Al$_4$As$_4$InSb (Imm2)
functional: r2SCAN
conduction-band effective mass: 0.19 m0

Bi$_2$Se$_3$ (R$\bar{3}$c), keeping the Bi$_2$S$_3$ lattice
functional: PBEsol
remark: doubtful
⟨ε$_∞$⟩: 19.50
long-wavelength refractive index n$_∞$ averaged over polarisation directions: 4.416
expt.: unstrained Bi2Se3 (R-3m): electronic permittivity = 29 (in the basal plane, 298 K, from oscillator fit, free-carrier term separated, infrared reflectance)

tetradymite-type Bi$_2$SeTe$_2$ (R$\bar{3}$m), +3.6% shear deformation between [11$\bar{2}$0] and [1$\bar{1}$00]
functional: rev-vdW-DF2
remark: doubtful: the gap is so narrow that the bands may be crossed or inverted
theoretical lowest direct bandgap: 0.126 eV
expt.: unstrained Bi2SeTe2 (kawazulite, rhombohedral tetradymite-type, R-3m): band gap = 0.3 eV (single crystal, 295 K, infrared reflectance with Kramers-Kronig analysis)

CsK$_2$Sb (Fm$\bar{3}$m), under biaxial strain of -3% in the (001) plane
functional: PBEsol
theoretical electronic band gap: 1.1 eV
expt.: CsK2Sb (cubic, Fm-3m): band gap = 1.0 eV (p-type photocathode)

BaBeHSb (P3m1), keeping the SrBeSbH lattice
functional: HSE06
theoretical lowest direct bandgap: 2.653 eV

N$_3$Sc$_2$Zr (Immm)
functional: rev-vdW-DF2
ΔH$_f$: -2.1 eV/atom

AuH$_2$K (R$\bar{3}$m)
functional: PET-MAD-S 1.6 (machine-learned potential)
remark: doubtful: it relaxed to a cell whose proportions differ from the given one's by over 8%
G$_{VRH}$: 6.16 GPa
VRH-averaged elastic modulus E: 16.01 GPa
elastic constant C$_{11}$: 24.65 GPa
elastic constant C$_{12}$: 4.35 GPa
elastic constant C$_{13}$: 11.42 GPa
elastic constant C$_{33}$: 16.58 GPa

Al$_4$NbZr (F$\bar{4}$3m), under biaxial strain of +1% in the (001) plane
functional: PET-OMat-S (machine-learned potential)
strain energy per atom: 2.728 meV/atom
⟨σ$_∥$⟩ (tension positive): 2.578 GPa

TaNbWRu3 (Pm)
functional: PET-OMat-S (machine-learned potential)
K$_0$: 251 GPa

B$_8$CrFe (P2/m)
functional: LDA
electronic DOS in a window of about ±0.4 eV centered on the Fermi energy: 0.267 states/eV per atom

Bi$_2$SrZn$_2$ (P$\bar{3}$m1)
functional: PBEsol
electronic DOS in a window of about ±0.2 eV centered on the Fermi energy: 0.077 states/eV per atom
elastic constant C$_{11}$: 73.18 GPa
elastic constant C$_{12}$: 29.16 GPa
elastic constant C$_{13}$: 25.51 GPa
elastic constant C$_{33}$: 61.11 GPa
elastic constant C$_{44}$: -10.90 GPa

AgAlPdPt (I4/mmm), keeping the PdPtAgGa lattice
functional: PBEsol
frequency of the lowest Γ-point optical mode (negative values denote imaginary frequencies): 86.29 cm-1

Hf$_4$O (Pm$\bar{3}$m)
functional: r2SCAN
ΔH$_f$: -1.1 eV/atom

Sc2In2GaN5 (R-3m)
functional: GW (G0W0 from r2SCAN)
theoretical lowest direct bandgap: 2.612 eV

AgLi$_2$PSSe$_3$ (Cm)
functional: HSE06
remark: doubtful: it includes the strain energy of another functional's geometry
mixing enthalpy with respect to I$\bar{4}$2m Li$_2$AgPS$_4$ and I$\bar{4}$2m Li$_2$AgPSe$_4$: 1.594 meV/atom

BaCuSi (P63/mmc)
functional: PBEsol
electronic DOS in a window of about ±0.2 eV centered on the Fermi energy: 0.694 states/eV per atom
ħω_p (directional average): 4.510 eV
ω$_p$ (basal plane): 5.260 eV
free-carrier plasma energy in the c direction: 2.388 eV
mean ρ$_0$ × λ over crystal directions: 13.85 10⁻¹⁶ Ω m²
ρλ perpendicular to the c-axis: 10.91 10⁻¹⁶ Ω m²

Cu$_2$LaO$_2$Te$_2$Y (P4mm)
functional: MACE-MPA-0 (machine-learned potential)
remark: without LO-TO splitting
maximum zone-center phonon frequency (no LO-TO splitting): 418 cm-1

Co$_2$NbSi$_2$Ta (P$\bar{4}$m2), under biaxial strain of +1.5% in the (001) plane
functional: r2SCAN
lattice parameter along the a axis: 4.016 Å
cell length c: 5.540 Å
mass density: 8.325 g/cm3
mean nearest-neighbour (NN) spacing: 2.439 Å
minimum first-shell distance around Ta: 2.440 Å
largest Ta–ligand distance in the first coordination shell: 2.440 Å

BiIn$_4$P$_3$ (Amm2)
functional: GFN1-xTB (tight binding)
average volume per atom: 30 Å^3/atom

BeSe$_3$Te$_2$Zn$_4$ (Imm2)
functional: PET-OMat-S (machine-learned potential)
frequency of the lowest Γ-point optical mode (negative values denote imaginary frequencies): 45.34 cm-1
κ$_l$,avg (300 K): 8.457 W m⁻¹ K⁻¹
orientation-averaged phonon thermal conductivity at 300 K for isotopically pure material: 8.778 W m⁻¹ K⁻¹

TiSi3C4 (R3m)
functional: r2SCAN
directional harmonic mean hole mass ⟨1/m$_h$*⟩⁻¹: 0.701 m0

Ba2Cd2O2SeTe (P3m1)
functional: PBEsol
theoretical lowest direct bandgap: 0.837 eV

WC-type TeZr, uniaxial strain ε = +0.75% along [11$\bar{2}$0]
functional: PBEsol
remark: without LO-TO splitting
maximum zone-center phonon frequency (no LO-TO splitting): 210 cm-1

MnGa4 (Im-3m), at 2 GPa
functional: HSE06
electronic DOS in a window of about ±0.4 eV centered on the Fermi energy: 0.217 states/eV per atom
maximum phonon frequency at Γ (simulation cell): 341.2 cm-1
maximum site-projected spin moment: 2.855 μ_B
expt.: MnGa4 (cubic PtHg4 type, Im-3m) at ambient pressure: ordered moment = 0.8 μB (for Mn, 1.5 K, neutron powder diffraction)

PdNi2Ga (P4/mmm)
functional: PET-OMat-S (machine-learned potential)
frequency of the lowest Γ-point optical mode (negative values denote imaginary frequencies): 112.4 cm-1

3R-CuInO$_2$
functional: PBEsol
ΔH$_f$: -1.2 eV/atom

Cs2KMoBr3F3 (Fmm2)
functional: r2SCAN+D3(BJ)-ATM
magnetization M: 0.3 μ_B/atom

RuTi$_2$Zn (P4/mmm), uniaxial strain ε = +2% along [001]
functional: PET-OMAD-S (machine-learned potential)
strain energy per atom: 2.353 meV/atom
axial stress under uniaxial loading (tensile positive): 2.583 GPa

Ti2TaMoNb2C6 (C2)
functional: r2SCAN
mass density: 8.155 g/cm3
mean nearest-neighbour (NN) spacing: 2.184 Å
lattice parameter along the a axis: 5.395 Å
cell length b: 9.353 Å
cell length c: 5.396 Å
conventional unit-cell parameter β: 109.4 °

Al$_2$P$_2$Sr (R$\bar{3}$m), keeping the SrIn$_2$P$_2$ lattice
functional: HSE06
theoretical electronic band gap: 0.9 eV

AlCu$_5$ (P$\bar{6}$2m)
functional: r2SCAN+SOC
electronic DOS in a window of about ±0.2 eV centered on the Fermi energy: 0.278 states/eV per atom

rhombohedral AlBiO$_3$ (R3c), +2.25% shear deformation between [1$\bar{1}$00] and [11$\bar{2}$0]
functional: r2SCAN
static dielectric constant ε$_0$: 48
expt.: unstrained AlBiO3 (rhombohedral, R3c): static permittivity = 94.2 (ceramic, 298 K)